Computed values

HSE06 run on CdZn₄Se₂Te₃ [R3m], uniaxial strain ε = +2% along [11̄00] finished: computed electronic band gap = 1.06 eV
PBEsol run on CaP₄ [P2₁/c] finished: lowest zone-centre optic mode frequency (negative when imaginary) = 71.39 cm⁻¹
rVV10 run on In₂TeS₄ [C2/m], -2.25% equibiaxial strain in (001) finished: V/N = 26.2 Å^3/atom
r2SCAN run on kesterite copper zinc tin sulfide, +2.4% equibiaxial strain in (001) finished: strain-induced change in total energy = 5.907 meV/atom, avg. in-plane stress (+ = tension) = 1.947 GPa
mBJ run on ScCuS2 [R3m] finished: computed Eg (direct) = 1.799 eV; vs experiment: ScCuS2 (P3m1): smallest direct gap = 2.3 eV (optical absorption)
r2SCAN run on Ba2V2Se2OF2 [I4/mmm] (remark: not the ground state) finished: computed electronic band gap = 0.34 eV
evGW@r²SCAN run on MgSnBr₆ [R3̄], +1.5% equibiaxial strain in (0001) finished: computed electronic band gap = 3.49 eV
r2SCAN run on Ba₂Ga₄Te₃Se₅ [Pm] finished: V/N = 31.9 Å^3/atom
WC run on ordered RhSn₁.₅Si₀.₅ [Fmm2] finished: electronic DOS in a window of about ±0.2 eV centered on the Fermi energy = 0.398 states/eV per atom
PET-MAD-S 1.6+D3(BJ) (machine-learned potential) run on CdSnSb₂ [I4̄2d], +2.4% biaxial (100) strain at constant perpendicular cell length finished: strain-induced change in total energy = 11.10 meV/atom, avg. in-plane stress (+ = tension) = 2.097 GPa
PBEsol run on Au₅InF₈ [I4̄m2] (remark: without LO-TO splitting) finished: highest optical phonon frequency at Γ = 456 cm⁻¹
r2SCAN run on VNb₃CN₃ [P3m1] finished: ΔHf = -1.05 eV/atom
HSE06 run on hexagonal yttrium disilicide, uniaxial strain ε = -0.8% along [0001] finished: computed electronic band gap = 0.00 eV; vs experiment: unstrained YSi2 (phase not stated): band gap = 0 eV (metallic, no gap)
PET-OMat-S (machine-learned potential) run on ordered MgSe₀.₅Te₀.₅ [R3m], -3.6% equibiaxial strain in (0001) (remark: without LO-TO splitting) finished: highest optical phonon frequency at Γ = 304 cm⁻¹
r2SCAN run on Pd (palladium) finished: electronic DOS in a window of about ±0.2 eV centered on the Fermi energy = 2.146 states/eV per atom, mean magnitude of the group velocity on the Fermi surface = 2.937 10⁵ m/s, orientationally averaged unscreened plasma frequency = 7.291 eV, directionally averaged resistivity–mean free path product = 4.484 10⁻¹⁶ Ω m²; vs experiment: plasma energy = 6.5 eV (crystalline, Drude fit)
mBEEF run on A15 V₃Pb [Pm3̄n] finished: electronic DOS in a window of about ±0.2 eV centered on the Fermi energy = 1.339 states/eV per atom